compound  symmetry  system  expt.  theory  remark  cell volume per atom [Å³/atom]
Ga4P2AsSb  P3m1  -  -  PET-OMat-S (machine-learned potential)  -  23.8
LaRuC2  Cmcm  -  -  r2SCAN meta-GGA  -  14.3
nickel(II) orthosilicate spinel  -  +1.6% (110) biaxial strain  unstrained Ni2SiO4 (Fd-3m): volume 9.30 Å³/atom (296 K, diffraction)  r2SCAN+rVV10  -  9.4
LaRhSi  P4/nmm  -  -  HSE06 hybrid DFT  doubtful: it relaxed to a cell whose proportions differ from the given one's by over 8%  22.0
Ba2LaPt3Sn3  R32  -  -  HSE06 hybrid DFT  -  27.8
hexagonal Mn3Ge  -  +0.8% (0001) biaxial strain  -  PET-OMat-S (machine-learned potential)  -  11.9
In5AlP4Bi2  P3m1  -  -  DFT (PBEsol)  -  28.2
Ga4Al2N4SbP  Cm  +1.5% (100) biaxial strain  -  r2SCAN meta-GGA  -  15.0
Pd3PtNi4Ge2Si2  I4mm  -  -  DFT (PBEsol)  -  12.9
ZrTiAg  I4mm  under uniaxial strain of +1% in the [100] direction  -  TM  -  18.9
Ba4O3  P-43m  -  -  LAK  -  32.7
CsNaY2Se4  P-6m2  -  -  HSE06 hybrid DFT  -  29.1
CdHgSeS  Cc  -  -  DFT (PBEsol)  -  26.7
silicon dioxide  Ama2  -  SiO2 (P3121): volume 12.56 Å³/atom (diffraction)  DFT-LDA  -  13.4
WNbCSn  P-3m1  -  -  PET-MAD-S 1.6 (machine-learned potential)  -  15.2
In2Al2N3As  Cmm2  external pressure of 3 GPa  -  HSE06 hybrid DFT  -  15.0